At the PET-MAD-S 1.6 (machine-learned potential) level, HfRh [P4/mmm] shows a cell volume per atom of 17.4 Å³/atom. In experiments on HfRh (Pm-3m), the volume is 16.80 Å³/atom (diffraction).
At the LDA level, MgGaF₅ [C2/c] shows a hole eff. mass (directional harmonic avg.) of 3.402 m_0.